DFT results

We ran r2SCAN meta-GGA on a (100)-oriented NbNiSi2 surface in P4/nmm (slab thickness = 8.9 Å) and found that its electronic density of states near the Fermi level (within about 0.2 eV) is 0.604 states/eV per atom, its spin polarisation near the Fermi level is -1.24 % and its maximum site-projected spin moment is 0.351 Bohr magnetons. We ran r2SCAN meta-GGA on a film, in (001) orientation, of CsF2 (approximately 11 Å thick, with Br on the outermost F sites) (remark: doubtful: the average over energy may be far from the value at the Fermi level itself, and can even change the other way) and found that its electronic density of states near the Fermi level (within about 0.2 eV) is 1.547 states/eV per atom. When the (100) surface of BaZn2AsSb in P4/nmm (9.7 Å film) is calculated with HSE06 hybrid DFT, the calculated band gap is 0.00 eV. When a neutral S interstitial in BeY3CrS7 in P63 (supercell of 24 atoms) is calculated with HSE06 hybrid DFT (remark: not the ground state), the calculated largest energy gap near the Fermi level is 1.487 eV, the calculated ε(lowest unoccupied) − ε(highest occupied) is 1.487 eV, the total magnetic moment per cell is 6 Bohr magnetons and the maximum site-projected spin moment is 3.008 Bohr magnetons. When a substitutional Zn impurity at the Mg site in CaTi2O4-type MgAl2O4 (on 1 of 6 sublattice sites) is calculated with r2SCAN meta-GGA, the substitutional energy is 3.01 eV. We ran rVV10 on substitutional In in Ag (on 1 of 27 sublattice sites) (remark: doubtful) and found that its electronic density of states near the Fermi level (within about 0.4 eV) is 0.316 states/eV per atom. When a neutral N vacancy (next to 3 Sc and 1 Sn) in Sc2ZnSnN4 in Pm (supercell of 32 atoms) is calculated with r²SCAN+D3(BJ), the calculated largest energy gap near the Fermi level is 0.926 eV and the calculated ε(lowest unoccupied) − ε(highest occupied) is 0.328 eV. When a substitutional Ga impurity at the In site in La4InTe3 in I4/mmm (on 1 of 4 sublattice sites) is calculated with r2SCAN meta-GGA, the a is 6.502 angstrom, the cell parameter along the c axis is 13.05 angstrom, the mean dopant-site bond length (CN = 6) is 3.156 angstrom and the relative change in volume per atom is -0.723 %. We ran M06-2X on Ag2CdSnTeS2Se in Cm and found that its spectral reflectance at 589 nm is 16.45 %, its n at 589 nm is 2.365, its absorption index k at 589 nm is 0.000, its n at 193 nm is 2.778 and its absorption index k at 193 nm is 0.888. We ran r2SCAN meta-GGA on a neutral Ni vacancy (site 5 of 7) in CoPdNi14 in Amm2 (48-atom cell) and found that its electronic density of states near the Fermi level (within about 0.4 eV) is 1.156 states/eV per atom, its spin polarisation near the Fermi level is -74.47 %, its total magnetic moment per cell is 37.21 Bohr magnetons and its maximum site-projected spin moment is 2.115 Bohr magnetons. When VCrIrSi in F-43m is calculated with r²SCAN+SOC, the calculated band gap is 0.00 eV. We ran DFT (PBEsol) on Ta2Nb2Mn in I4/mmm (remark: without LO-TO splitting) and found that its highest optical phonon frequency at Γ is 254 cm⁻¹. When a (11-20)-oriented UBi2O6 surface in P-3m1 (slab thickness = 7.8 Å) is calculated with DFT (PBEsol), the specific surface energy is 0.57 J m-2. When the (001) surface of CaZnSn in Pnma (4.0 Å film) is calculated with HSEsol, the calculated band gap is 0.80 eV. When a (001)-oriented TaNb2Ge6 surface in C222 (slab thickness = 20.2 Å) is calculated with DFT (PBEsol), the work function is 4.29 eV. When a substitutional In impurity at the Sn site (site 2 of 2) in ordered Sn0.8Ge0.2Se2 in P-3m1 (on 1 of 12 sublattice sites) is calculated with r²SCAN+D3(BJ), the a is 3.777 angstrom, the cell parameter along the c axis is 30.98 angstrom, the mean dopant-site bond length (CN = 6) is 2.738 angstrom and the relative change in volume per atom is -0.311 %. We ran r2SCAN meta-GGA on Ba2FeWO6 in Fm-3m and found that its maximum site-projected spin moment is 3.761 Bohr magnetons. When Ba2FeWO6 (I4/m) is measured, the ordered moment is 3.49 μB (for Fe, 10 K, neutron powder diffraction). We ran PBEsol+DMFT on Ta3Pd in Pm-3n and found that its largest persistent d-electron local moment in the paramagnet is 0.027 Bohr magnetons, its maximum equal-time d-shell moment is 0.893 Bohr magnetons and its effective mass enhancement is 1.007. We ran HSE06 hybrid DFT on the (110) surface of NiTaO4 in I41md (7.0 Å film) and found that its magnetization M is 0.17 μ_B/atom. When TiNb2Ge2 in P4/mbm is calculated with r2SCAN meta-GGA, the electronic density of states near the Fermi level (within about 0.4 eV) is 0.372 states/eV per atom. When a neutral P-on-Al antisite (site 2 of 3) in GaAl3PSb3 in R3m (32-atom cell) is calculated with HSE06 hybrid DFT, the electronic density of states near the Fermi level (within about 0.4 eV) is 0.077 states/eV per atom. When ZrTi6Sn3Si in R3m is calculated with OFR2, the cell volume per atom is 18.1 Å3/atom. We ran r2SCAN meta-GGA on a substitutional C impurity at the N site (next to 4 Sc) in ordered Sc0.5Al0.5N in R3m (on 1 of 16 sublattice sites) and found that its substitutional energy is 4.87 eV. We ran r2SCAN meta-GGA on SrCa2V2O8 in C2/m (remark: doubtful: two programs disagree under PBEsol) and found that its harmonic average of the effective mass of holes over crystal directions is 2.242 m_e. We ran r2SCAN meta-GGA on Ru2NiAgAl6 in Amm2 and found that its electronic density of states near the Fermi level (within about 0.4 eV) is 0.182 states/eV per atom. When Sr2PdCu3Sn4 in C222 is calculated with vdW-DF2, the electronic density of states near the Fermi level (within about 0.4 eV) is 0.449 states/eV per atom. When LaCrAs2 in R-3m is calculated with HSEsol, the calculated band gap is 0.00 eV. When the (010) surface of VRh2 in Pnma (8.1 Å film) is calculated with r2SCAN meta-GGA, the specific surface energy is 2.42 J m-2. We ran DFT (PBEsol) on the (100) surface of Mg13Mn in C2/m (12.3 Å film) (remark: not the ground state) and found that its electronic density of states near the Fermi level (within about 0.2 eV) is 0.571 states/eV per atom and its maximum site-projected spin moment is 3.396 Bohr magnetons. We ran DFT (PBEsol) on a neutral H vacancy in H4CoO2Br2 in C2/m (supercell of 27 atoms) and found that its average outward breathing displacement of the defect's nearest neighbours is 0.036 angstrom and its maximum host-atom displacement is 0.124 angstrom. When the (001) surface of La3PAs2 in Immm (19.3 Å film) is calculated with DFT-LDA, the calculated band gap is 0.00 eV. We ran HSEsol on a (010)-oriented La2InGe surface in Amm2 (slab thickness = 4.6 Å) and found that its work function is 3.02 eV.